Simulation summary

Q: What does vdW-DF-cx give for TaSnPt2Te8 (#10) (+0.75% (001) biaxial strain)?
A: The average DOS within approximately ±0.4 eV of the Fermi level is 0.561 states/eV per atom.

Q: What does MACE-MPA-0 (machine-learned potential) give for TaNiSi (F-43m)?
A: The isotropic shear modulus μ (Hill approximation) is 81.82 GPa, the Young's modulus E in the Hill approximation is 219.8 GPa, the single-crystal elastic constant C11 is 340.6 GPa, the single-crystal elastic constant C12 is 179.6 GPa, the single-crystal elastic constant C44 is 82.71 GPa and the Hill-averaged Poisson ratio is 0.343.

Task: estimate the PBE result for YScInN3 (Cmmm).
Answer: density ρ 6.083 g/cm³, average distance from each atom to its closest neighbor 2.273 Å, lattice parameter along the a axis 4.747 Å, lattice parameter b 14.01 Å and cell parameter along the c axis 4.771 Å

Task: estimate the PBE result for hexagonal BaVSe3 (P63/mmc) (-1.5% biaxial strain in the (0001) plane).
Answer: ε_⊥ (normal to the (0001) plane) 1.007 %

In experiments on unstrained LiCl (Fm-3m), the volume is 17.00 Å³/atom (diffraction).
Task: estimate the PET-MAD-S 1.6 (machine-learned potential) result for B1 LiCl (+1% (001) biaxial strain).
Answer: atomic volume 17.0 Å³/atom

Q: What does PBEsol give for a 2D slab of GeBiSbS4?
A: The frequency of the lowest Γ-point optical mode (negative values denote imaginary frequencies) is 44.83 cm-1.

Task: estimate the PBE+D3 result for In2SeS (#160).
Answer: atomic volume 28.4 Å³/atom

Q: What does PW91 give for a 2D slab of MoVS4 (+0.8% in-plane uniaxial strain perpendicular to the shortest lattice vector)?
A: The work function is 5.93 eV.